DFT results

Sn₂Ge₄TeS₅ [Pm] was studied in GGA-PBEsol, where its average volume per atom equals 23.5 A^3/atom.

Zr₂N(001) surface [I4₁/amd] (7.1 Å thick) was studied in r2SCAN+SOC, where its calculated band gap equals 0.00 eV.

Within revTPSS, A15 Cr₃Si is found to have an electronic DOS in a window of about ±0.4 eV centered on the Fermi energy of 0.678 states/eV per atom.

Within GGA-PBEsol, a cadmium atom occupying a gallium lattice site (Cd_Ga) (site 3 of 3) in Ca₂Zn₃Ga₄Si [C222] (1/12 substitution) is found to have a substitution energy of 0.50 eV.

NiZnAl₄(110) surface [I4₁/amd] (8.2 Å thick) was studied in r²SCAN, where its surface formation energy equals 1.44 J/m^2.

Within PET-OMat-S (machine-learned potential), Cs4KNaAs2 [P-6m2] is found to have a bulk modulus of 10 GPa.

The (11-20) surface of RbMgRhCl6 [P312] (6.2 Å film) was studied in HSE, where its IP equals 8.02 eV.

Within r²SCAN, SrMgHfPt2 [I-4m2] is found to have a unit cell dimension a of 4.375 Å, a lattice parameter c of 11.74 Å, a crystal density of 10.06 g/cm^3, a mean NN distance of 2.828 Å and a minimum atomic pair distance r_min of 2.688 Å.

IrSbS [Pca2₁] was studied in r²SCAN, where its average volume per atom equals 18.7 A^3/atom. When it is measured, the volume is 18.23 Å³/atom (diffraction).

PtPdNi₂(112̄0) surface [R3̄m] (4.0 Å thick) was studied in HSE, where its electronic DOS in a window of about ±0.2 eV centered on the Fermi energy equals 0.275 states/eV per atom and its spin polarization ratio near the Fermi energy equals -8.02 %.

LaSeO₃F(010) surface [P2₁/m] (7.4 Å thick) was studied in HSE (remark: doubtful: the cells may differ in a second way, such as a distortion that only some of them made, so their differences needn't come from the stated change), where its surface formation energy equals 0.33 J/m^2.

Within GGA-PBEsol, the (010) surface of CsSnFBr2 [P21/m] (13.1 Å film) is found to have a surface formation energy of 0.18 J/m^2.

Within GGA-PBEsol, an yttrium atom occupying a calcium lattice site (Y_Ca) in CaTi₂O₄ [Cmcm] (1/6 substitution) is found to have an electronic DOS in a window of about ±0.4 eV centered on the Fermi energy of 0.430 states/eV per atom.

Within HSE, Ag₁₂SiGeS₂O₁₆ [I4̄m2] (remark: doubtful: it includes the strain energy of another functional's geometry) is found to have a ΔE_mix vs. I41/amd Ag₆SiSO₈ and I41/amd Ag₆GeSO₈ of -0.067 meV/atom.

Within r2SCAN-L, a copper atom occupying a silicon lattice site (Cu_Si) in BaSi₂ [P6/mmm] (1/24 substitution) (remark: doubtful: the cells may differ in a second way, such as a distortion that only some of them made, so their differences needn't come from the stated change) is found to have an electronic DOS in a window of about ±0.4 eV centered on the Fermi energy of 0.470 states/eV per atom.

BeZn₂S₃ [Imm2] was studied in DFT-LDA, where its m_e* equals 0.21 m_e.

Within r²SCAN, Cr₂NiB₂ [P4/mbm] is found to have a unit cell dimension a of 5.373 Å and a lattice parameter c of 2.977 Å.

A zinc atom occupying a copper lattice site (Zn_Cu) (site 2 of 2) in Cu₃VS₂Te₂ [Cmm2] (1/12 substitution) was studied in r2SCAN+rVV10, where its total magnetization of the cell equals 1 μB and its maximum local spin moment equals 0.679 μB.

Within PET-OMat-S (machine-learned potential), Hf₄NiGe(100) surface [I422] (6.5 Å thick) is found to have a surface formation energy of 1.96 J/m^2.

Ta₃Mo₅ [Im3̄m] was studied in HSE, where its bulk modulus equals 259 GPa.

Within HSE, Pb₂SeTe(112̄0) surface [R3m] (4.3 Å thick) is found to have an electron affinity of 3.43 eV.

A neutral strontium vacancy (V_Sr) (next to 5 Ga and 3 Ir) in Sr₂IrGa₂ [C2/m] (30-atom simulation cell, with respect to the elemental phases) was studied in mBEEF (remark: doubtful: it includes the strain energy of another functional's geometry), where its ΔE_f equals 2.11 eV.

Within N12, a cadmium atom occupying a zinc lattice site (Cd_Zn) (site 2 of 3) in ScHf₂Zn₉ [C2/m] (1/27 substitution) (remark: doubtful: it includes the strain energy of another functional's geometry) is found to have a substitution energy of 0.47 eV.

Zr₇As₄ [P1̄] was studied in GGA-PBEsol, where its electronic DOS in a window of about ±0.4 eV centered on the Fermi energy equals 0.705 states/eV per atom.

Within HSE, a copper atom occupying a platinum lattice site (Cu_Pt) (site 4 of 4) in Ti₄Pt₄Ge₃Si [R3m] (1/12 substitution) is found to have a calculated highest occupied to lowest unoccupied eigenvalue gap of 0.000 eV.

Within MACE-MPA-0 (machine-learned potential), BaCuBi [I4₁md] is found to have a bulk modulus of 34 GPa.

Within GGA-PBEsol, a neutral oxygen vacancy (V_O) in RhPdO₂ delafossite (28-atom host supercell) is found to have an electronic DOS in a window of about ±0.4 eV centered on the Fermi energy of 0.354 states/eV per atom.

Within HSE, a cadmium atom occupying a magnesium lattice site (Cd_Mg) in Ca₂MgZn₃ [P6₃/mmc] (1/6 substitution) is found to have a substitution energy of -0.39 eV.

Within HISS, CaVGe₃(101̄0) surface [P6₃/mmc] (5.3 Å thick) is found to have a calculated band gap of 0.00 eV.

Within GGA-PBEsol, a thallium atom occupying an indium lattice site (Tl_In) in In₆Ga₂PtO₈ [Fm3̄m] (1/12 substitution) is found to have a substitution energy of 1.28 eV.

Within HSE, MoRu₃Al₂(110) surface [P4/mmm] (6.3 Å thick) is found to have a calculated band gap of 0.00 eV.

Within GGA-PBEsol, Hf₂CrSi₂ [P4/mbm] is found to have an average volume per atom of 15.7 A^3/atom.